- ZnAl2S4, sheet: PET-MAD-S 1.6 (machine-learned potential) (remark: doubtful: it includes the strain energy of another functional's geometry) formation energy from the elements -1.07 eV per atom
- HfZrCr2C2N2 (P3m1), 2 + 2 superlattice: PBEsol formation energy from the elements -0.44 eV per atom
- α-iron(II) sulphate (Cmcm): PBE mean atomic volume 12.1 Å^3/atom [expt.: FeSO4 (Pnma): volume = 11.81 Å³/atom (293 K, diffraction)]
- CsRbCu2S4 (Amm2), 1 + 1 superlattice: PBEsol mean atomic volume 32.7 Å^3/atom
- HfSSe, sheet, two layers, parallel, S over S: PBEsol electron affinity 5.22 eV
- gallium monoselenide, sheet, two layers, turned 180°, Se over a hollow: HSE06 calculated energy gap 2.32 eV
- Pb5SnS6 (C2/m): PBEsol formation energy from the elements -0.53 eV per atom
- Mo₆AlIr (Pm3̄), 1 + 1 superlattice: r2SCAN formation energy from the elements -0.18 eV per atom